First-principles data

zinc tin oxide (ZnSnO3) (space group C2/m, #12) was studied in DFT-PBE, where its volume equals 13 Å³ per atom. Experiment gives Cu (Fm-3m) a volume of 11.49 Å³/atom (180 K, diffraction). Cu (space group Fm-3m, #225) was studied in rev-vdW-DF2, where its volume equals 12 Å³ per atom. Within DFT-PBE, GaInPSb (space group Pmm2, #25) ((100) plane strained biaxially by +1.2%) is found to have a volume of 29 Å³ per atom. Pd2GeSi (space group P21/m, #11) ((001) plane strained biaxially by -1.2%) was studied in DFT-PBEsol, where its volume equals 15 Å³ per atom. V4Co2B (space group Fd-3m) was studied in DFT-PBE, where its volume equals 12 Å³ per atom. tantalum niobium nitride (TaNb3N4) (space group C2/m, #12) was studied in MACE-MPA-0 (machine-learned potential), where its volume equals 11 Å³ per atom. Within PBE+D3(BJ), Ga8Se5S3 (space group Cm) (-3.6% biaxial strain in the (100) plane) is found to have a volume of 22 Å³ per atom. Within DFT-PBE, La2LuAlO6 (space group R3) is found to have a volume of 14 Å³ per atom. magnesium nickel cobalt oxide (MgNiCo4O8) (space group F-43m, #216) was studied in DFT-PBEsol, where its volume equals 9 Å³ per atom. AlB3N4 (space group Imm2) (at 4 GPa) was studied in PBE+D3(BJ), where its volume equals 9 Å³ per atom. Within DFT-PBEsol, intermetallic Au3Ag3Sn2 (space group Pmm2, #25) is found to have a volume of 19 Å³ per atom. Within DFT-PBE, SnAg2Ga (space group Fm-3m) (at 12 GPa) is found to have a volume of 18 Å³ per atom. Experiment gives unstrained ZnSe (P63mc) a volume of 22.39 Å³/atom (diffraction). Within Stillinger-Weber (force field), wurtzite ZnSe (space group P63mc) (+1.2% biaxial strain in the (10-10) plane) is found to have a volume of 23 Å³ per atom. When BaGa2As2 (P21/c) at ambient pressure is measured, the volume is 25.62 Å³/atom (200 K, diffraction). Within DFT-PBEsol, barium gallium arsenide (BaGa2As2) (space group P21/c, #14) (under 4.5 GPa pressure) is found to have a volume of 23 Å³ per atom. Ga3Al3N5P (space group P3m1) (-0.5% uniaxial strain along [1-100]) was studied in PET-MAD-S 1.6 (machine-learned potential), where its volume equals 12 Å³ per atom. Within SCAN, tantalum niobium carbide (Ta6NbC7) (space group R-3m, #166) ((0001) plane strained biaxially by +2%) is found to have a volume of 11 Å³ per atom. barium titanium tin oxide (Ba2TiSnO6) (space group Fm-3m, #225) was studied in WC, where its volume equals 13 Å³ per atom. tantalum niobium oxide (TaNbO5) (space group Pm, #6) was studied in PET-MAD-S 1.6+D3(BJ) (machine-learned potential), where its volume equals 14 Å³ per atom. Within DFT-r2SCAN, Lu2Ge2O5 (space group P-3m1, #164) (under 4.5 GPa pressure) is found to have a volume of 13 Å³ per atom. thulium cobalt boride (TmCo4B4) (space group P42/nmc, #137) was studied in DFT-PBE, where its volume equals 10 Å³ per atom. Within rigid-ion Morse (force field), calcium titanium tin oxide (Ca2TiSnO6) (space group Pmm2, #25) (under 8 GPa pressure) (remark: doubtful) is found to have a volume of 12 Å³ per atom. titanium zirconium silicide (TiZrSi4) (space group Amm2, #38) was studied in DFT-PBE, where its volume equals 16 Å³ per atom. Within DFT-PBE, BaPbZr2O6 (space group Pm) is found to have a volume of 15 Å³ per atom. Within DFT-PBEsol, In3GaAl2P6 (space group P3m1) is found to have a volume of 23 Å³ per atom. Within MACE-MPA-0+D3(BJ) (machine-learned potential), In3GaSe4 (space group P3m1) is found to have a volume of 29 Å³ per atom. Within DFT-PBEsol, lutetium lead tantalum oxide (LuPb2TaO6) (space group P4/mmm, #123) is found to have a volume of 14 Å³ per atom. GeSiO4 (space group Cc) (-0.8% biaxial strain in the (001) plane) was studied in MACE-MPA-0 (machine-learned potential), where its volume equals 16 Å³ per atom. Within PET-MAD-S 1.6 (machine-learned potential), intermetallic AgCu2Au (space group P3m1, #156) is found to have a volume of 15 Å³ per atom. Within DFT-PBEsol, titanium bismuth aluminum oxide (TiBi2AlO6) (space group R3, #146) is found to have a volume of 12 Å³ per atom. Experimentally, HgS (P3221) at ambient pressure has a volume of 23.55 Å³/atom (diffraction). Within DFT-PBEsol, mercury sulfide (HgS) (space group P3121, #152) (under 2 GPa pressure) is found to have a volume of 20 Å³ per atom. In the lab, YSe (Fm-3m) shows a volume of 23.76 Å³/atom (diffraction). Within r2SCAN+SOC, rock-salt YSe (space group Fm-3m, #225) is found to have a volume of 24 Å³ per atom. sodium lithium fluoride (Na4LiF5) (space group I4/mmm, #139) ((001) plane strained biaxially by +2%) was studied in DFT-PBE, where its volume equals 13 Å³ per atom.